Computed values

Al3Sc2Zn (P63/mmc) | PBEsol | calculated energy band gap 0.00 eV
AlIn4P5 (I-4) | PBEsol | heat of formation -0.28 eV/atom
Mg3O4Sr (Cmmm) | r2SCAN | heat of formation -2.78 eV/atom
Ge5SSeTe3 (Cm) | r2SCAN-L | cell volume per atom 26.6 Å³/atom
SrPt2Cu3 (P6/mmm), on the lattice of SrPt2Au3 | LDA | DOS within ~0.2 eV of E_F 0.420 states/eV per atom
Hf2CrN3 (Immm) | r2SCAN-L | DOS within ~0.2 eV of E_F 0.271 states/eV per atom | spin polarization near the Fermi level -21.84 % | largest local magnetic moment (spin contribution) 2.678 μB
Al2C2La5Ti (I4/mmm) | PET-MAD-S 1.6 (machine-learned potential) | VRH shear modulus G 38.75 GPa | Young's modulus E in the Hill approximation 96.87 GPa | highest Γ-point phonon frequency of the simulation cell 501.4 cm^-1 | polycrystalline Poisson's ratio ν (Hill average) 0.250 | longitudinal wave velocity of the polycrystalline aggregate 4.660 km s⁻¹ | polycrystalline shear wave velocity 2.691 km s⁻¹
P5Ta3 (Cmcm) | LDA | DOS within ~0.4 eV of E_F 0.542 states/eV per atom
Mn2CoGe (F-43m), -3% biaxial strain in the (001) plane | PBEsol (remark: doubtful: the cell isn't fully relaxed) | net spin moment 0.73 μ_B/atom; vs lab value: unstrained Mn2CoGe (F-43m): saturation moment per atom = 0.7475 μB (polycrystal, 5 K, SQUID)
PdPtSb2 (P-3m1) | PBEsol | cell volume per atom 20.4 Å³/atom
AgCsMgTe2 (I-4m2), uniaxial strain ε = +3% along [100] | r2SCAN+rVV10 | elastic strain energy 4.045 meV per atom | uniaxial stress (tension positive) 1.317 GPa
SrZrO3 (SZO) (R-3) | PBEsol | cell volume per atom 14.7 Å³/atom; vs lab value: SrZrO3 (Pnma): volume = 13.79 Å³/atom (diffraction)
Ag3LaPd2 (P6/mmm) | PBEsol | elastic constant C33 201.7 GPa | elastic constant C44 41.33 GPa | free-carrier plasma energy averaged over all directions 3.623 eV | free-carrier plasma energy in the ab plane 3.173 eV | c-axis Drude plasma frequency 4.386 eV | direction-averaged ρλ 24.96 10⁻¹⁶ Ω m²
Ru (ruthenium metal) | r2SCAN | DOS within ~0.4 eV of E_F 0.798 states/eV per atom | VRH shear modulus G 205.3 GPa | Young's modulus E in the Hill approximation 512.8 GPa | elastic constant C11 607.0 GPa | elastic constant C12 200.7 GPa | elastic constant C13 194.2 GPa; vs lab value: shear modulus = 170 GPa (hcp, 298 K, annealed), Young's modulus = 431.49 GPa (polycrystal, 298 K), C11 = 563 GPa, C12 = 187.8 GPa (hcp, single crystal, 298 K), C13 = 168.2 GPa (hcp, single crystal, 298 K, adiabatic)
LiNbO3-type ZnSnO3 (R3c) | HSE06 | calculated energy band gap 3.14 eV; vs lab value: band gap = 3.4 eV
Ca2MgNBi (P4/mmm) | HSE06 | heat of formation -0.92 eV/atom
BrCdI3Zn (P1) | rVV10 | heat of formation -0.91 eV/atom
BaTiMnBi2O (Pmmm) | PBEsol (remark: doubtful: it relaxed to a cell whose proportions differ from the given one's by over 8%) | cell volume per atom 22.8 Å³/atom
Co6ZnGaGe4 (P6/mmm) | AM05 | DOS within ~0.4 eV of E_F 0.904 states/eV per atom | spin polarization near the Fermi level -9.59 % | largest local magnetic moment (spin contribution) 0.421 μB
Rb2S4ScY (P2/m) | HSE06 | cell volume per atom 25.9 Å³/atom
Al3GaSc2 (R-3m) | HSE06 | lowest ω_opt(Γ) (< 0 if imaginary) 117.0 cm^-1
BiInSb2Se6 (R3m) | r2SCAN+D3(BJ) | lowest ω_opt(Γ) (< 0 if imaginary) 17.09 cm^-1
Ba2AuBi (Fm-3m) | RPA@r2SCAN | heat of formation -1.01 eV/atom
C3HfZr2 (P3m1), under biaxial strain of -1.6% in the (0001) plane | r2SCAN | elastic strain energy 6.588 meV per atom | mean in-plane stress (negative in compression) -4.143 GPa